Computed values

Lu$_{2}$I$_{2}$Cl [C2/m, monoclinic] / HSE06 / calculated VBM–CBM gap 1.0 eV
Ba$_{6}$Sr$_{4}$Ac$_{2}$Cu$_{3}$O$_{6}$N$_{6}$ [Immm, orthorhombic] / r²SCAN / cell volume per atom 20 A^3/atom
Zr$_{2}$Pb [P6$_{3}$/mmc, hexagonal] / r²SCAN / elastic shear modulus 52 GPa / elastic modulus 133 GPa
ZrTa$_{3}$N$_{6}$ [P2$_{1}$/m, monoclinic] / HSE06 / calculated VBM–CBM gap 0.0 eV
Y2AlN3 [C2/c], neutral N vacancy, N-rich / r²SCAN / E$_{form}$ 4.0 eV
LiBi3O8 [Immm] / HSE06 with spin-orbit coupling / difference between the direct and fundamental band gaps (HSE06+SOC) 0.00 eV / E$_{g}$(HSE06) − E$_{g}$(HSE06+SOC) -0.05 eV
SbSiAs$_{4}$Te$_{3}$ [P$\bar{3}$, trigonal] / r²SCAN / cell volume per atom 33 A^3/atom
Zn$_{3}$BeSe$_{4}$ [P$\bar{4}$3m, cubic] / HSE06 / calculated minimum vertical gap between the valence and conduction bands 3.05 eV / calculated electronic band gap E$_{g}$ with SOC included 2.91 eV
Ni$_{2}$Pt$_{9}$CuZn$_{3}$Al [P4/mmm, tetragonal] / r²SCAN / formation enthalpy -0.5 eV per atom
Ce3CdAlS7 [P63], (10-10) surface / r²SCAN / E$_{ad}$ (intact CH$_{4}$, r2SCAN) -0.19 eV
Ba$_{4}$La$_{2}$Fe$_{3}$GaO$_{12}$F$_{2}$ [Pmma, orthorhombic] / r2SCAN+U / elastic shear modulus 59 GPa / elastic modulus 151 GPa
CaY2Se4 [I-42d], (110) surface / r2SCAN+rVV10 / surface energy 0.8 J m⁻²
NiRuP$_{6}$ [C2/m, monoclinic] / r²SCAN / K$_{0}$ 149 GPa
MoIr$_{2}$ [Cmcm, orthorhombic], elements: metals / r²SCAN / lowest formation energy of an A$_{B}$ + B$_{A}$ antisite defect pair 0.33 eV
Lu2Mn2O7 [Fd-3m] / r2SCAN+U / net magnetization 0.5 μ_B/atom [expt.: saturation moment per atom = 0.4727 μB (powder, 5 K, magnetization versus field)]
BaSrMgMoO$_{6}$ [F$\bar{4}$3m, cubic] / r²SCAN / cell volume per atom 13 A^3/atom
CsRbSiTe$_{3}$ [P$\bar{1}$, triclinic] / r2SCAN+rVV10 / formation enthalpy -0.8 eV per atom
MnV3O7 [Pnma] / r2SCAN+U / calculated VBM–CBM gap 2.0 eV
B$_{3}$S$_{4}$F [P3$_{1}$21, trigonal] / r²SCAN / crystallographic density D$_{x}$ 1.35 g/cm³ / decomposition energy (negative if stable) 24 meV per atom / cohesive energy 4.80 eV per atom
Mg2CdAs2 [P63mc], (10-10) surface / r²SCAN / surface energy 0.5 J m⁻²
Ni$_{3}$Si(30$\bar{3}$1) slab [P6$_{3}$/mmc, hexagonal], non-spin-polarized / r²SCAN / surface energy 2.2 J m⁻²
K$_{2}$VSbSeS$_{4}$ [Pnma, orthorhombic] / an optimally tuned hybrid (PBE-based, with a spin-orbit correction) / calculated direct–fundamental bandgap difference (optimally tuned hybrid functional) 0.00 eV
La3Y2Al3O12 [Ia-3d] / PBEsol / elastic shear modulus 68 GPa / elastic modulus 175 GPa
YPd$_{5}$Hg$_{2}$(116) slab [I4/mmm, tetragonal] / r²SCAN / surface energy 1.1 J m⁻²